Calculated properties

DFT-PBEsol run on NiCrO4, two-dimensional crystal finished: magnetic moment = 0.33 μ_B/atom
DFT-r2SCAN run on Cu2Sb-type MnAlGe (P4/nmm) finished: magnetic moment = 0.75 μ_B/atom [experiment: saturation moment per atom = 0.567 μB (Cu2Sb type, spontaneous moment)]
DFT-r2SCAN run on L11 NiCu (R-3m) (remark: doubtful) finished: magnetic moment = 0.15 μ_B/atom
LDA (VWN) run on VSe2 (P-3m1) (remark: not the ground state) finished: magnetic moment = 0.00 μ_B/atom
PBE+rVV10L+U run on GeCrTe3 (R-3) finished: magnetic moment = 0.60 μ_B/atom [experiment: net moment = 0.6 μB/atom (roughly, at 2 K, by SQUID magnetometry, on a single crystal)]
DFT-PBE run on ErTlSeTe (R3m) finished: magnetic moment = 0.69 μ_B/atom
optB86b-vdW run on MoFe2B4 (Immm), (001)-oriented surface, thickness t = 18.8 Å finished: magnetic moment = 0.28 μ_B/atom
WC run on Ba2FeTaO6 (P4/mmm) (remark: not the ground state) finished: magnetic moment = 0.43 μ_B/atom
DFT (LDA) run on TiReFeCo (P4mm), (110) surface, 8.3 Å film (remark: doubtful) finished: magnetic moment = 0.24 μ_B/atom
DFT-PBEsol run on L10 NiFe (P4/mmm), (110) surface, 8.7 Å film finished: magnetic moment = 1.68 μ_B/atom
WC run on MnCoPdNi (Pmm2) finished: magnetic moment = 1.53 μ_B/atom
DFT (LDA) run on CdCl2-type NiI2 (remark: not the ground state) finished: magnetic moment = 0.61 μ_B/atom
optB88-vdW run on Co2B (I4/mcm), (101) surface, 4.8 Å film finished: magnetic moment = 0.67 μ_B/atom
DFT-r2SCAN run on MnCoNi6 (P4/mmm) finished: magnetic moment = 1.27 μ_B/atom
DFT-PBEsol run on Cr3S4-type FeTi2S4 (C2/m), (001)-oriented surface, thickness t = 10.5 Å finished: magnetic moment = 0.39 μ_B/atom
DFT (LDA) run on rock salt NiO finished: magnetic moment = 0.00 μ_B/atom
DFT-PBEsol run on Fe3Al2Si3 (P-1), (100)-oriented surface, thickness t = 8.4 Å finished: magnetic moment = 0.22 μ_B/atom
RPBE run on Ir2Ni, (0001)-oriented film, approximately 13 Å thick, {111} in cubic notation, with palladium replacing the outermost iridium finished: magnetic moment = 0.21 μ_B/atom
DFT-PBEsol run on MoFePt2 (P4/mmm), (110)-oriented surface, thickness t = 7.7 Å finished: magnetic moment = 0.79 μ_B/atom
WC run on BiSbScFeO6 (R3) finished: magnetic moment = 0.50 μ_B/atom
DFT-PBE run on Co, (001)-oriented film, approx. thickness 14 Å, Ni instead of the outermost Co finished: magnetic moment = 1.38 μ_B/atom
DFT-PBE run on GdCl3 (P63/m), (0001)-oriented surface, thickness t = 4.1 Å finished: magnetic moment = 1.75 μ_B/atom
AM05 run on trirutile FeTa2O6, (100)-oriented surface, thickness t = 7.2 Å finished: magnetic moment = 0.44 μ_B/atom
DFT (LDA) run on CrSBr (Pmmn) finished: magnetic moment = 1.00 μ_B/atom [experiment: saturation moment per atom = 0.9167 μB (orthorhombic layered van der Waals, single crystal, in a saturating field, magnetization)]